[HSE06] Nb4Rh (space group I4/m): atomic volume = 16.9 Å³/atom
[PET-OMat-S (machine-learned potential)] ScInSe2 (space group P63/mmc), -1% biaxial strain in the (0001) plane: atomic volume = 25.4 Å³/atom
[r²SCAN] KAgZn3O4 (space group Cm): atomic volume = 13.5 Å³/atom
[PBEsol] Rb2TlKH4 (space group Cmmm): atomic volume = 22.6 Å³/atom
[SevenNet-l3i5+D3(BJ) (machine-learned potential)] ordered ZnZr0.5Ti0.5O3 (space group R3): atomic volume = 11.1 Å³/atom
[vdW-DF3-opt2] Na2HfWO6 (space group R-3): atomic volume = 12.0 Å³/atom
[r²SCAN] L12 MnPt3 (space group Pm-3m), +1% biaxial strain in the (111) plane: atomic volume = 15.1 Å³/atom; vs expt.: unstrained MnPt3 (Pm-3m): volume 14.80 Å³/atom (diffraction)
[PET-OMat-S (machine-learned potential)] Sr2Na2NiO2Se2 (space group I4/mmm): atomic volume = 19.6 Å³/atom